Calculated properties

- ZrIr in Pm-3m, #221: r2SCAN+D3 cell parameter a 3.279 Å; vs experiment: a = 3.318 Å (B2)
- Ta3N5 in Cmcm: vdW-DF-cx cell parameter a 3.885 Å, length of lattice vector b 10.242 Å, lattice constant c 10.257 Å; vs experiment: a = 3.893, b = 10.264, c = 10.264 Å (diffraction, on the paper's own axes)
- GdB$_6$ (gadolinium hexaboride) in Pm-3m, #221: r2SCAN+rVV10 cell parameter a 4.094 Å; vs experiment: a = 4.13 Å (CaB6 type (D21))
- Tl2S in R3: PBE cell parameter a 12.632 Å, lattice constant c 19.324 Å; vs experiment: a = 12.2, c = 18.17 Å (distorted anti-CdI2 type)